Simulation summary

Al2NP [P3m1, #156] was studied in RPBE (remark: without LO-TO splitting), where its highest-frequency Γ mode without LO–TO splitting equals 620 cm-1.
A sheet of Ge was studied in GFN1-xTB (tight binding) (remark: without LO-TO splitting), where its highest-frequency Γ mode without LO–TO splitting equals 324 cm-1.
MnHI [P63/mmc] was studied in SevenNet-0 (machine-learned potential) (remark: without LO-TO splitting), where its highest-frequency Γ mode without LO–TO splitting equals 2060 cm-1.
MgZnSe2 [R3m, #160] (+0.75% biaxial strain in the (0001) plane) was studied in DFT-LDA (remark: without LO-TO splitting), where its highest-frequency Γ mode without LO–TO splitting equals 300 cm-1.
HfTe2 [P-3m1, #164] (+2% biaxial strain in the (0001) plane, other dimensions held) was studied in rev-vdW-DF2 (remark: without LO-TO splitting), where its highest-frequency Γ mode without LO–TO splitting equals 165 cm-1.
Na6SbBi [P-6m2] (+2% uniaxial strain along [0001]) was studied in DFT-LDA (remark: without LO-TO splitting), where its highest-frequency Γ mode without LO–TO splitting equals 198 cm-1.
Measurements on Si0.5Ge0.5 (diamond-type random alloy, Fd-3m) find a highest zone-centre phonon of 490 cm⁻¹ (film, 300 K, Raman scattering). SiGe [P3m1, #156] (+3% biaxial strain in the (0001) plane) was studied in MACE-MPA-0 (machine-learned potential) (remark: without LO-TO splitting), where its highest-frequency Γ mode without LO–TO splitting equals 394 cm-1.
Within PBE+D3, AsTe [Fm-3m, #225] (+2.4% uniaxial strain along [111]) (remark: without LO-TO splitting) is found to have a highest-frequency Γ mode without LO–TO splitting of 141 cm-1.
Within PET-MAD-S 1.6 (machine-learned potential), PbGe7 [Pmm2, #25] (remark: without LO-TO splitting) is found to have a highest-frequency Γ mode without LO–TO splitting of 274 cm-1.
Measurements on unstrained Te (trigonal, P3121) find a highest zone-centre phonon of 140 cm⁻¹ (300 K, Raman scattering). trigonal Te [P3121, #152] (-1.2% uniaxial strain along [1-100]) was studied in DFT-LDA (remark: without LO-TO splitting), where its highest-frequency Γ mode without LO–TO splitting equals 124 cm-1.
Within MACE-MPA-0 (machine-learned potential), ScInN2 [R-3m, #166] (+2% biaxial strain in the (10-10) plane) (remark: without LO-TO splitting) is found to have a highest-frequency Γ mode without LO–TO splitting of 484 cm-1.
LaAgO2 [R-3m, #166] was studied in DFT (PBE) (remark: without LO-TO splitting), where its highest-frequency Γ mode without LO–TO splitting equals 550 cm-1.
Sn3C2Ge [Imm2] was studied in MACE-MPA-0 (machine-learned potential) (remark: without LO-TO splitting), where its highest-frequency Γ mode without LO–TO splitting equals 468 cm-1.
Within PBE+D3(BJ), HfSSe [P3m1] (-1.5% uniaxial strain along [1-100]) (remark: without LO-TO splitting) is found to have a highest-frequency Γ mode without LO–TO splitting of 308 cm-1.
ZrNbN2 [Pmm2] was studied in PET-OMAD-S (machine-learned potential) (remark: without LO-TO splitting), where its highest-frequency Γ mode without LO–TO splitting equals 548 cm-1.
Within PET-OMat-S (machine-learned potential), Nb3Ni2Al7 [Fmmm] (remark: without LO-TO splitting) is found to have a highest-frequency Γ mode without LO–TO splitting of 369 cm-1.